First-principles data

According to DFT-PBEsol, ZnCdTe2 (P-4m2) has a hole mass (harmonic mean over directions) of 0.156 m_e.
At the DFT-PBEsol level, orthorhombic ordered Al0.5Ga0.5P0.5As0.5 (No. 25) (superlattice, 3/3 stacking) shows a hole mass (harmonic mean over directions) of 0.221 m_e.
At the PBE+D3 level, trigonal ordered Al0.5Ga0.5As (No. 156) (superlattice, 1/1 stacking) shows a hole mass (harmonic mean over directions) of 0.181 m_e.
At the DFT-r2SCAN level, K2SeBr6 (Fm-3m) (remark: doubtful) shows a hole mass (harmonic mean over directions) of 1.075 m_e.
According to vdW-DF-cx, trigonal ordered Hf0.5Zr0.5SnS3Se (No. 156) (superlattice, 1/1 stacking) has a hole mass (harmonic mean over directions) of 0.302 m_e.
At the DFT-r2SCAN level, Cs2CdPbBr6 (P4/mmm) (1 + 1 superlattice) shows a hole mass (harmonic mean over directions) of 0.231 m_e.
According to DFT-PBE, ScGaAlBP4 (P1) (2 + 2 superlattice) has a hole mass (harmonic mean over directions) of 0.753 m_e.
According to DFT-PBEsol, tetragonal ordered CsSnI0.5Br2Cl0.5 (No. 123) (superlattice, 2/2 stacking) (remark: doubtful: the gap is so narrow that the bands may be inverted) has a hole mass (harmonic mean over directions) of 0.038 m_e.
According to DFT-PBE, AlGaP2 (P-4m2) (3 + 3 superlattice) has a hole mass (harmonic mean over directions) of 0.281 m_e.
According to GLLB-SC, monoclinic ordered Cd0.5Mg0.25Zn0.25Se0.25Te0.75 (No. 6) (superlattice, 1/1 stacking) has a hole mass (harmonic mean over directions) of 0.287 m_e.
According to DFT-PBEsol, In2AlGaP4 (P-4m2) (2 + 2 superlattice) has a hole mass (harmonic mean over directions) of 0.209 m_e.
According to DFT-PBEsol, tetragonal BaSrTiSnO6 (No. 99) (superlattice, 1/1 stacking) (remark: doubtful) has a hole mass (harmonic mean over directions) of 1.131 m_e.
At the DFT-PBEsol level, beta-cristobalite SiO2 (No. 227) (remark: doubtful) shows a hole mass (harmonic mean over directions) of 1.542 m_e.
According to rev-vdW-DF2, trigonal ordered W0.5Mo0.5Se0.5S0.5Te (No. 156) (superlattice, 2/2 stacking) (remark: doubtful: the gap is so narrow that the bands may be inverted) has a hole mass (harmonic mean over directions) of 1.233 m_e.
According to DFT (LDA), monoclinic ordered In0.5Al0.25Ga0.25P0.5As0.5 (No. 6) (superlattice, 1/1 stacking) has a hole mass (harmonic mean over directions) of 0.111 m_e.
At the DFT-PBEsol level, hexagonal Y2O3 (No. 164) shows a hole mass (harmonic mean over directions) of 0.866 m_e.
At the DFT-PBEsol level, trigonal AlBN2 (No. 156) shows a hole mass (harmonic mean over directions) of 0.833 m_e.
According to PBEsol+D3(BJ), rhombohedral ordered KCl0.5I0.5 (No. 166) (remark: doubtful) has a hole mass (harmonic mean over directions) of 1.060 m_e.
According to rev-vdW-DF2, monoclinic ordered GeS0.25Se0.25Te0.5 (No. 6) has a hole mass (harmonic mean over directions) of 0.204 m_e.
According to DFT-PBE, tetragonal ordered In0.25Ga0.25Al0.5P (No. 115) (superlattice, 1/1 stacking) has a hole mass (harmonic mean over directions) of 0.266 m_e.
At the DFT-PBE level, trigonal H2Cd2O2BrCl (No. 156) (superlattice, 3/3 stacking) shows a hole mass (harmonic mean over directions) of 0.923 m_e.
According to DFT-PBEsol, orthorhombic ordered Hf0.5Ti0.5SiO4 (No. 65) (superlattice, 1/1 stacking) has a hole mass (harmonic mean over directions) of 1.720 m_e.
According to DFT-PBEsol, 2H-CuAlO2 (remark: doubtful) has a hole mass (harmonic mean over directions) of 4.910 m_e. Measurements on CuAlO2 (delafossite 3R, R-3m) find a hole mass of 0.6 m_e (single crystal, in the basal plane, 300 K, ARPES).
According to PBEsol+D3(BJ), monoclinic Ga3P2As (No. 8) has a hole mass (harmonic mean over directions) of 0.200 m_e.